Calculated properties

tetragonal Mg3Si2 (space group P4/mbm, tetragonal) / HISS / volume: 19 Å³ per atom
MgLa4Zn (space group P4/mmm) / PET-MAD-S 1.6 (machine-learned potential) / elastic constant C44: 22.67 GPa / Poisson's ratio (Hill average): 0.276 / longitudinal speed of sound in a polycrystal: 2.962 km/s / transverse speed of sound in a polycrystal: 1.648 km/s / elastic Debye temperature: 173.6 K
hexagonal WRu5 (space group P-62m, hexagonal) / r²SCAN / theoretical band gap: 0.0 eV
rhombohedral CdIn2SiO6 (space group R-3, rhombohedral) / GGA-PBEsol / elastic constant C13: 72.86 GPa / elastic constant C33: 248.1 GPa / elastic constant C44: 53.97 GPa / Poisson's ratio (Hill average): 0.305 / longitudinal speed of sound in a polycrystal: 6.084 km/s / transverse speed of sound in a polycrystal: 3.223 km/s
hexagonal GaTe (space group P63/mmc, hexagonal), +2.4% uniaxial deformation along [1-100], cell otherwise fixed / rVV10 / lowest optical phonon at the zone centre (negative if imaginary): 15.24 cm⁻¹
tetragonal TiNb2Si2 (space group P4/mbm, tetragonal) / PET-OMat-S (machine-learned potential) / volume: 16 Å³ per atom
tetragonal ordered In0.5Ga0.5N (space group I-42d, tetragonal), under biaxial strain of +1% in the (001) plane, other dimensions fixed / r²SCAN / theoretical smallest direct gap: 0.655 eV [measured: In0.5Ga0.5N (alloy, wurtzite, P63mc): band gap = 1.75 eV (film, 295 K, optical absorption)]
Mg4ZnSe5 (space group R3m), -1.5% uniaxial strain along [1-100] / HSE / volume: 26 Å³ per atom
half-Heusler ScRhTe / HSE / theoretical smallest direct gap: 0.979 eV
rhombohedral CsMg2Cd2P3 (space group R-3m, rhombohedral) / r²SCAN / lowest optical phonon at the zone centre (negative if imaginary): 50.32 cm⁻¹
monoclinic MgHfF6 (space group C2/m, monoclinic) / GGA-PBEsol / elastic Debye temperature: 392.3 K
rhombohedral Zr3N4 (space group R-3m, rhombohedral) / r²SCAN (remark: doubtful) / lattice thermal conductivity along the c axis at 300 K: 5.670 W/(m K)
Nb3W3AlSn (space group R3) / r²SCAN / formation energy: -0.1 eV per atom
Zr4CN3 (space group I4/mmm) / PET-OMat-S (machine-learned potential) / formation energy: -1.6 eV per atom
tetragonal LuScNb2O8 (space group I-4m2, tetragonal), using the LuScV2O8 cell parameters / MACE-MPA-0 (machine-learned potential) (remark: without LO-TO splitting) / highest zone-center phonon frequency: 986 cm⁻¹
InAl2P2Sb (space group P3m1), on the lattice of GaAl2P2Sb / GGA-PBEsol / mean distance to the nearest neighbour: 2.415 Å / mean distance from the In site to its 4 nearest neighbours: 2.614 Å
cubic MnRuPtAl (space group F-43m, cubic) / mBEEF / formation energy: -0.8 eV per atom
tetragonal ScTiCu4GaAl (space group P4/mmm, tetragonal) / HSE / density of states within about 0.2 eV of the Fermi level: 0.217 states/eV per atom
tetragonal CuMn2InS4 (space group I-42m, tetragonal) / HSE / net magnetic moment: 0.0 μB per atom
rhombohedral ordered Mg0.5Hg0.5O (space group R-3m, rhombohedral) / DFT-LDA / mean electron effective mass: 0.42 electron masses
monoclinic AgInSn (space group Cm, monoclinic) / GGA-PBEsol / lattice constant a: 11.20 Å / lattice constant b: 4.065 Å / lattice constant c: 3.042 Å / density: 8.391 g/cm³ / mean distance to the nearest neighbour: 3.010 Å / β of the conventional cell: 102.7 °
cubic RuAgGaAl (space group F-43m, cubic) / HSE03 / density of states within about 0.2 eV of the Fermi level: 0.405 states/eV per atom / mean Fermi velocity: 7.388 10⁵ m/s
tetragonal Mg2AgAlTe4 (space group I-42m, tetragonal) / GGA-PBEsol / elastic constant C13: 36.32 GPa / elastic constant C33: 53.18 GPa / elastic constant C44: 18.00 GPa / Poisson's ratio (Hill average): 0.353 / longitudinal speed of sound in a polycrystal: 3.643 km/s / transverse speed of sound in a polycrystal: 1.734 km/s
tetragonal RhAl (space group P4/mmm, tetragonal) / DFT-LDA / volume: 13 Å³ per atom
triclinic BaLaZnNbO6 (space group P1, triclinic) / r²SCAN / bulk modulus: 146 GPa
rhombohedral Cs2Na2HgSb2 (space group R-3m, rhombohedral) / DFT-LDA / formation energy: -0.4 eV per atom
monoclinic K2AlInO4 (space group P2/m, monoclinic) / vdW-DF-cx / formation energy: -2.1 eV per atom
monoclinic PdCu2 (space group C2/m, monoclinic) / MEAM (force field) / volume: 12 Å³ per atom
tetragonal Hf2CO (space group I41/amd, tetragonal) / HSE (remark: doubtful: it includes the strain energy of another functional's geometry) / formation energy: -1.8 eV per atom
TaInO2 (space group R-3m) / MACE-MPA-0 (machine-learned potential) (remark: without LO-TO splitting) / highest zone-center phonon frequency: 433 cm⁻¹
orthorhombic CaMgAu2Ga (space group F222, orthorhombic) / PET-OMat-S (machine-learned potential) / volume: 22 Å³ per atom
tetragonal Y3Ru2Ni (space group P4/mmm, tetragonal), (110) biaxial strain, ε = +1% / r²SCAN / lattice constant a: 3.405 Å / lattice constant c: 10.15 Å / density: 7.445 g/cm³ / mean distance to the nearest neighbour: 2.906 Å / shortest distance from Y to its first shell of neighbours: 2.887 Å / longest distance from Y to its first shell of neighbours: 2.995 Å